Mo₂As₃ (C2/m) (-0.8% equibiaxial strain in (001)) was studied in HSE06, where its computed band gap equals 0.0 eV.
Within PBEsol, PuSe (Pm3̄m) is found to have a volume of 22 Å³ per atom. Experimentally, PuSe (Fm-3m) has a volume of 24.05 Å³/atom (diffraction).
Ga3PAs2 (I-4m2) was studied in GFN1-xTB (tight binding), where its elastic constant C44 equals 39.54 GPa, its Poisson's ratio (Hill average) equals 0.276, its Vickers hardness (empirical estimate) equals 4.813 GPa, its longitudinal speed of sound in a polycrystal equals 4.731 km/s, its transverse speed of sound in a polycrystal equals 2.633 km/s and its elastic Debye temperature equals 304.9 K.
Within DSH, MgCdSSe (R3m) is found to have a computed band gap of 2.8 eV.
Within MACE-MPA-0 (machine-learned potential), Ta6CuC3S6 (C2/m) is found to have a volume of 15 Å³ per atom.
Within HISS, C4H6N4O3Se2 (P-1) (-0.8% biaxial strain in the (100) plane) is found to have a mean electron effective mass of 2.55 electron masses.
AgSbTe₂ (Cmmm) was studied in AM05, where its density of states within about 0.2 eV of the Fermi level equals 0.402 states/eV per atom and its mean Fermi velocity equals 7.861 10⁵ m/s.
Within r²SCAN, Fe₅Co₂Ni₅ (C2/m) is found to have a density of states within about 0.4 eV of the Fermi level of 0.648 states/eV per atom, a spin polarisation near the Fermi level of -59.42 % and a largest spin moment on one atom of 3.044 μB.
Within r²SCAN, BaTi₂SnO₆ (P4/mmm) (remark: doubtful) is found to have a hole mass (harmonic mean over directions) of 1.478 m_e.
RbFeO₆I (P312) (at 5 GPa) was studied in AM05+U, where its net magnetic moment equals 0.4 μB per atom.
Within HSE06, Ca₂TaSnO₆ (R3) (remark: doubtful: it includes the strain energy of another functional's geometry) is found to have a formation energy of -2.6 eV per atom.
ScAgSn₂Se₄ (P1) was studied in r²SCAN, where its formation energy equals -0.8 eV per atom.
Within r²SCAN, Co5PbGe (P4/mmm) (remark: doubtful: the cell isn't fully relaxed) is found to have a density of states within about 0.2 eV of the Fermi level of 1.031 states/eV per atom, a spin polarisation near the Fermi level of -61.64 % and a largest spin moment on one atom of 2.023 μB.
Within r²SCAN, La₃NbO₇ (Cmcm) (+2.4% shear, axes [001] and [100]) is found to have an energy relative to the unstrained cell of 2.452 meV/atom and a shear stress of 2.179 GPa.
CsK₂Cl₃ (P3̄m1) was studied in PET-MAD-S 1.6+D3(BJ) (machine-learned potential), where its elastic constant C44 equals 15.86 GPa, its Poisson's ratio (Hill average) equals 0.276, its longitudinal speed of sound in a polycrystal equals 3.466 km/s, its transverse speed of sound in a polycrystal equals 1.929 km/s and its elastic Debye temperature equals 197.9 K.
Within GFN1-xTB (tight binding), hexagonal close-packed Pd is found to have a volume of 16 Å³ per atom. Experiment gives Pd (Fm-3m) a volume of 14.75 Å³/atom (diffraction).